DFT results

WC predicts that Hf1 O4 Zr1 [P4̄m2] has a theoretical band gap of 4.2 eV.
r2SCAN predicts that K6Si2O7 [P21/c] (+4.5% biaxial strain in the (100) plane, other dimensions held) has a CBM effective mass of 0.49 mₑ.
PBE gives Ga1 In3 N4 [P6₃mc] a relative total energy (Pm phase taken as zero) of -15.37 meV per atom.
HSE06@PBE gives S1 Se1 W1 [R3m] a theoretical minimum vertical band gap of 2.396 eV. Experimentally, S1 Se1 W1 (alloy, P63/mmc) has an optical gap of 1.77 eV (1 layer, micro-photoluminescence peak).
PET-OMat-S (machine-learned potential) predicts that A-type Lu2O3 [P-3m1] (-0.75% biaxial strain in the (0001) plane) has a strain energy Es of 1.438 meV per atom and an average in-plane stress (tensile positive) of -2.475 GPa.
HSE06 gives Cd4 Ge1 O8 Si1 [I4̄] (constrained to the Zn₄GeSiO₈ lattice) a theoretical minimum vertical band gap of 2.935 eV.
PBE+D3(BJ) predicts that Mo2 S3 Te1 [P3m1] has a volume of 19 Å3/atom.
PBEsol gives Hg3STe2 [P3m1] (remark: doubtful) a cell parameter along the c axis of 10.94 Å.